Calculated properties

r2SCAN+rVV10 run on Lu2CI2 in R-3m finished: density = 8.11 g/cm³, signed distance to the hull of all other phases (positive above) = -56 meV per atom, cohesive energy (E_coh) = 5.13 eV per atom
r2SCAN run on Zr2P2TeS in P4mm, no. 99, no spin finished: bulk elastic modulus = 41 GPa
r2SCAN+rVV10 run on Na3GaP2 in Ibam finished: magnetic moment per atom = 0.00 μB per atom
PBE run on ScS2 in Pa-3, no. 205 finished: largest site-resolved magnetic moment = 0.28 μ_B, magnetisation μ0M = 0.00 T, lowest energy among non-FM spin configurations, referenced to FM = -8 meV per magnetic atom
r2SCAN+U run on iron phosphate in P-1, no. 2 finished: bulk elastic modulus = 38 GPa [expt.: FePO4 (P3121): bulk modulus = 24.2 GPa (high-pressure neutron powder diffraction)]
r2SCAN run on Ba2Ag2FeO2Se2 in I4/mmm, no. 139 finished: density = 6.69 g/cm³, signed distance to the hull of all other phases (positive above) = 100 meV per atom, cohesive energy (E_coh) = 4.36 eV per atom
r2SCAN run on Co4BP3 in Pm, no. 6 finished: shear modulus G = 146 GPa, E = 361 GPa
r2SCAN run on PbYb2Cl6 in P2_1/m, no. 11 finished: magnetic moment per atom = 0.00 μB per atom
r2SCAN+U run on K2FeCl5 in P4/mmm, no. 123 finished: density = 2.23 g/cm³, signed distance to the hull of all other phases (positive above) = 25 meV per atom
r2SCAN+U run on Be6Fe2O9 in Cm finished: density = 3.74 g/cm³, signed distance to the hull of all other phases (positive above) = 175 meV per atom
r2SCAN run on HfTaNi4 in P4/mmm finished: magnetic moment per atom = 0.00 μB per atom
r2SCAN run on ZrCoRuAl in P4_2/mmc, no. 131 finished: density = 7.88 g/cm³, signed distance to the hull of all other phases (positive above) = 23 meV per atom, cohesive energy (E_coh) = 5.69 eV per atom, DOS(EF) = 0.26 per eV per atom
r2SCAN run on CsNaLi2(N3)4 in C2/m, no. 12 finished: V/N = 14.7 Å^3/atom
r2SCAN+rVV10 run on Na4AgVCl8 in Cmmm, no. 65 (remark: the magnetic order is undecided) finished: magnetic moment per atom = 0.00 μB per atom
r2SCAN run on Cs6AuO2Br in P-6m2 finished: V/N = 37.8 Å^3/atom
r2SCAN run on PdZn3 in I4/mmm, no. 139 finished: heat of formation = -0.38 eV per atom
r2SCAN run on Cs2CdSn in Cmcm, no. 63, no spin finished: density = 4.41 g/cm³, cohesive energy (E_coh) = 1.72 eV per atom
HSE06 run on Sr6Lu17AgO32 in P1, no. 1 finished: magnetic moment per atom = 0.00 μB per atom
r2SCAN run on Na3Ba2V2Se8 in P2, no. 3 finished: heat of formation = -1.35 eV per atom
r2SCAN+rVV10 run on cadmium telluromolybdate in P-42_1m, no. 113 finished: density = 5.76 g/cm³, signed distance to the hull of all other phases (positive above) = 9 meV per atom, cohesive energy (E_coh) = 4.67 eV per atom [expt.: density = 5.59 g/cm³ (tetragonal, directly measured density)]
PBE run on HfCo3Ni2 in P6/mmm, no. 191 finished: largest site-resolved magnetic moment = 1.45 μ_B, magnetisation μ0M = 0.66 T, absolute DOS spin polarization at EF = 55 %, lowest energy among non-FM spin configurations, referenced to FM = 23 meV per magnetic atom
r2SCAN+rVV10 run on Hg2AuTe2I in C2, no. 5 finished: magnetic moment per atom = 0.00 μB per atom
HSE06 run on MoSBr in F-43m, no. 216 finished: calculated E_gap = 1.83 eV
r2SCAN run on TcAlSi in P4/nmm finished: V/N = 13.4 Å^3/atom
PBE run on cesium molybdate in C2/m, no. 12 finished: V/N = 24.4 Å^3/atom [expt.: Cs2MoO4 (Pnma): volume = 23.15 Å³/atom (diffraction)]
r2SCAN+D4 run on (C4H4N2)(C2I2) in C2/m, no. 12 finished: density = 2.68 g/cm³, signed distance to the hull of all other phases (positive above) = 529 meV per atom
HSE06 run on Ba2Sr2Cu2Fe2O9 in P4/mmm, no. 123 finished: HSE06 band gap = 1.94 eV
r2SCAN+U run on Mn2TiIrO6 in R3 finished: largest site-resolved magnetic moment = 4.01 μ_B, magnetisation μ0M = 0.96 T, absolute DOS spin polarization at EF = 100 %, lowest energy among non-FM spin configurations, referenced to FM = 16 meV per magnetic atom
HSE06 run on KCuZnAs4 in I-4m2 finished: calculated E_gap = 0.00 eV
PBE+U run on NiMn(PO4)F in C2/c, no. 15 finished: V/N = 12.2 Å^3/atom
r2SCAN run on K2CuVS4 in Fddd, no. 70 finished: heat of formation = -1.18 eV per atom
r2SCAN+rVV10 run on bismuth nitride in P4/nmm, no. 129 finished: heat of formation = 0.53 eV per atom